With HSE06 hybrid DFT, we obtain for InGaAlP3 (Cm) (+1.6% biaxial strain in the (100) plane, indexed on the ordered cell) a calculated largest E_g near the Fermi energy of 2.208 eV and a calculated E_LUMO − E_HOMO of 2.208 eV. Calculations on a two-dimensional (2D) nanosheet of tin(IV) fluoride (SnF4) (I4/mmm) (3L) with r²SCAN+D3(BJ) yield an electron affinity of 6.83 eV. Calculations on an As_Si center (next to 5 Si and 5 Ti) in Ti2GeSi3 (C2) (5.56% As-doped) with DFT (PBE) yield a lattice parameter along the a axis of 4.885 Å, a cell parameter along the b axis of 8.389 Å, a unit cell dimension c of 4.959 Å, an average distance from the dopant site to its 10 nearest neighbors of 2.746 Å and a ΔV_atom/V_atom of 0.571 %. Calculations on the (100) surface of BaCdSbF (P4/nmm) (4.6 Å film) with r²SCAN+D3(BJ) yield an ionisation energy of 3.85 eV. Calculations on a neutral Va_Cr center in O3-type sodium chromium disulfide (R-3m) (28-atom cell, chemical potentials of the pure elements) with r2SCAN meta-GGA yield a defect formation energy of 5.49 eV. With SCAN, we obtain for a two-dimensional (2D) nanosheet of boron phosphide (BP) (P63/mmc) (2L) a directionally averaged hole effective mass (harmonic mean) of 0.167 m₀. With DFT (PBEsol), we obtain for a neutral Ge vacancy (site 3 of 5) in SiGe5N8 (Pm) (28-atom cell) an average outward breathing displacement of the defect's nearest neighbours of -0.030 Å and a maximum atomic displacement in the host lattice of 0.289 Å. With DFT-LDA, we obtain for a neutral P_Al center in cubic aluminum phosphide (32-atom simulation cell) a calculated largest E_g near the Fermi energy of 0.930 eV and a calculated E_LUMO − E_HOMO of 0.000 eV. In the lab, undoped AlP (F-43m) shows a band gap of 2.5 eV. Calculations on a two-dimensional (2D) nanosheet of 2H-WSSe (3L) with PBE+D3(BJ) yield an energy of cleavage of 0.66 J/m^2. With DFT (PBE), we obtain for HgZnSe2 (P63mc) a formation energy per atom of -0.44 eV/atom. Calculations on an As_Se center (site 3 of 4) in a sheet of Ta3CrSe8 (on 1 of 24 sublattice sites) with DFT-LDA yield a WF of 5.10 eV. Calculations on a neutral Va_As center in tetragonal CuMnAs (24-atom simulation cell) with DFT (PBE) yield a D(E) averaged from about 0.4 eV below to about 0.4 eV above E_F of 0.441 states/eV per atom, a DOS spin polarization near E_F of 4.96 %, a net spin magnetic moment per cell of 0.345 μB and a maximum site-projected spin moment of 3.924 μB. With r2SCAN meta-GGA, we obtain for a neutral In_Cu center (site 2 of 4) in InCu7O4 (C2/m) (36-atom cell, chemical potentials of the pure elements) a defect formation energy of 0.00 eV. With DFT (PBEsol), we obtain for a neutral Va_Te center in wurtzite magnesium telluride (P63mc) (supercell of 36 atoms, under tellurium-rich conditions) a defect formation energy of 3.42 eV. Calculations on the (100) surface of rutile vanadium dioxide (slab thickness = 9.1 Å) with DFT-LDA yield a surface energy of 1.01 J/m^2. With rev-vdW-DF2, we obtain for a two-dimensional (2D) nanosheet of 3R-niobium diselenide (1-layer-thick film) a formation energy per atom of -0.76 eV/atom. Calculations on B4Al4P6SbAs (Imm2) with HSE06 hybrid DFT yield a calculated band-gap energy of 0.67 eV. With vdW-DF-cx, we obtain for As substituting for S in Li4SSe (R-3m) (25% As) a net spin magnetic moment per cell of 1 μB and a maximum site-projected spin moment of 0.303 μB. With DFT (PBE), we obtain for cubic gallium nitride a bulk modulus K of 172 GPa. Experimentally, GaN (hexagonal, P63mc) has a bulk modulus of 193 GPa (isotropic Voigt average from measured single-crystal stiffnesses). With PBE+rVV10L, we obtain for the (11-20) surface of PtSTe (P3m1) (slab thickness = 5.8 Å) (remark: doubtful: it includes the strain energy of another functional's geometry) a surface energy of 0.93 J/m^2. Calculations on a neutral Va_Sn center (next to 4 Ge) in SnGe (P3m1) (32-atom simulation cell) with MS2 yield a D(E) averaged from about 0.4 eV below to about 0.4 eV above E_F of 0.257 states/eV per atom. Calculations on a two-dimensional (2D) nanosheet of WMoO6 (Pm) (1-layer-thick film) with DFT-LDA (remark: doubtful) yield an electron affinity of 7.37 eV. Calculations on the (11-20) surface of CaZn2Sb2 (P-3m1) (slab thickness = 6.6 Å) with DFT-LDA yield an electron affinity of 3.56 eV. With DFT-LDA, we obtain for the (010) surface of WIrO4 (Cmmm) (9.9 Å film) an average distance from each atom to its closest neighbor of 1.948 Å, a film thickness measured between the outermost atomic centers of 9.055 Å and a smallest interatomic separation of 1.908 Å.